Calculated properties

SrMo₂O₇ [R3̄m] by r²SCAN → ΔHf -2.4 eV/atom
Cu4As7TeO24 [Pmm2] by r²SCAN → ΔHf -1.0 eV/atom
Hf₃Zn₃N [Fd3̄m] by r2SCAN+rVV10 → ΔHf -0.8 eV/atom
S₆O₁₇ [P1] by r²SCAN → ΔHf -1.1 eV/atom
YSiTe₃ [P1̄] by r2SCAN+rVV10 → ΔHf -0.9 eV/atom
Na₂Rh₄SiAs₃ [P4̄m2], no spin by r²SCAN → ΔHf -0.5 eV/atom
BaMoS₄ [I4₁/a] by vdW-DF3-opt2 → ΔHf -1.1 eV/atom
NaSrPd₄Si₄ [P4/mmm] by revTPSS → ΔHf -0.6 eV/atom
Hf₂CSb₂ [P3̄m1] by r²SCAN → ΔHf -0.7 eV/atom
KGaBr₄ [R3c] by r2SCAN+rVV10 → ΔHf -1.4 eV/atom
ZnTcO₃F₃ [P2₁] by r2SCAN+rVV10 → ΔHf -2.0 eV/atom
MgGa4SnTe4I4 [P3m1] by r²SCAN → ΔHf -0.6 eV/atom
KCu2AsS4 [I-42m] by r2SCAN+rVV10 → ΔHf -0.5 eV/atom
Ta₂CSe [P3̄m1] by r²SCAN → ΔHf -0.8 eV/atom
Pb₁₅RhS₃₂ [C2] by HSE → ΔHf -0.3 eV/atom
M-type GdTaO4 [C2/c] by r²SCAN → ΔHf -3.5 eV/atom
KBaVO₃(SeO₃) [Pbcm] by r²SCAN → ΔHf -2.3 eV/atom
Ba₇Ir₂O₁₃ [P1] by r²SCAN → ΔHf -2.2 eV/atom
RbZr₂N₃ [I4/mmm] by HSE → ΔHf -1.3 eV/atom
Ti₂TaO₆ [C2/m] by r2SCAN+U → ΔHf -3.2 eV/atom
Hf₉Os₄B [P6₃/mmc] by r²SCAN → ΔHf -0.4 eV/atom
Pb₂MnO₄ [P4₂/mbc] by r2SCAN+U → ΔHf -1.6 eV/atom
SrSiBH [P3m1] by r²SCAN → ΔHf -0.3 eV/atom
CuScTi₂N₄ [P3̄m1] by r²SCAN → ΔHf -1.5 eV/atom
PrNiB [P4/nmm] by r²SCAN → ΔHf -0.4 eV/atom
WSeS [P6₃mc] by HSE06+D3 → ΔHf -0.8 eV/atom
ReCl3 [P21/m] by r2SCAN+rVV10 → ΔHf -0.9 eV/atom [expt.: ReCl3 (R-3m): formation enthalpy -264 kJ/mol (298 K)]
Ni₃HgN [Pm3̄m] by r²SCAN → ΔHf 0.0 eV/atom
WZ GaAs by r²SCAN → ΔHf -0.4 eV/atom [expt.: GaAs (F-43m): formation enthalpy -87.8 kJ/mol (at 298 K, by tin solution calorimetry)]
GdSn₂₂NbO₄₈ [Cmm2] by r²SCAN → ΔHf -2.0 eV/atom
Si₂O₃ [R3̄] by r2SCAN+rVV10 → ΔHf -2.6 eV/atom
InSbO₄ [P2₁/c] by r2SCAN+rVV10 → ΔHf -1.8 eV/atom